DFT results

PBE+D3 run on zinc-blende GaSb, -2.4% biaxial strain in the (001) plane finished: calculated band gap = 0.00 eV [experimental value: unstrained GaSb (zincblende, F-43m): band gap 0.81 eV (4 K)]
HSE06 run on AsKPb [P63/mmc] finished: calculated band gap = 0.00 eV
HSE06 run on zinc-blende CdTe [F-43m], -0.5% biaxial strain in the (110) plane finished: calculated band gap = 1.32 eV [experimental value: unstrained CdTe (zincblende, F-43m): band gap 1.49 eV (298 K, direct)]
GW (G0W0 from PBE) run on cubic BiLi3 finished: calculated band gap = 0.84 eV [experimental value: band gap 0.7 eV (thermal gap)]
HSEsol run on Cs2I6Te [Fm-3m], at 1 GPa finished: calculated band gap = 1.77 eV [experimental value: Cs2I6Te (Fm-3m) at ambient pressure: optical gap 1.59 eV (approximate, UV-visible diffuse reflectance)]
LDA (VWN) run on ScGaN2 [P3m1], at 15 GPa finished: calculated band gap = 2.21 eV
MS2 run on MgCu2Ge [Fm-3m] finished: calculated band gap = 0.00 eV
GW (G0W0 from PBE) run on wurtzite GaN [P63mc], at 3 GPa finished: calculated band gap = 3.25 eV [experimental value: GaN (hexagonal, P63mc) at ambient pressure: band gap 3.4 eV]
LDA (VWN) run on B2 RuTi [Pm-3m], at 9 GPa finished: calculated band gap = 0.00 eV [experimental value: RuTi (B2, Pm-3m) at ambient pressure: band gap 0 eV (a metal, no gap)]
PBE run on zincite (OZn), +0.5% biaxial strain in the (0001) plane finished: calculated band gap = 0.81 eV [experimental value: unstrained OZn (wurtzite, P63mc): band gap 3.37 eV]
PBE run on SnAs [Fm-3m], on the lattice of SnTe finished: calculated band gap = 0.00 eV
r2SCANh run on zinc-blende AsGa [F-43m] finished: calculated band gap = 1.47 eV [experimental value: band gap 1.43 eV (sphalerite, at Γ)]
HSE06@PBE run on AuCs [Pm-3m], -3.6% uniaxial strain along [001] finished: calculated band gap = 0.95 eV [experimental value: unstrained AuCs (Pm-3m): band gap 2.5 eV]
r2SCAN run on IrSn2 [Fm-3m] finished: calculated band gap = 0.00 eV [experimental value: band gap 0 eV (a metal, no gap)]
PBEsol+D3(BJ) run on B1 FK finished: calculated band gap = 6.36 eV [experimental value: band gap 10.8 eV (rock salt, mostly low-temperature values)]
GW (G0W0 from PBE) run on wurtzite AlN [P63mc], +2.4% uniaxial strain along [1-100] finished: calculated band gap = 5.74 eV [experimental value: unstrained AlN (P63mc): band gap 6.0 eV (direct)]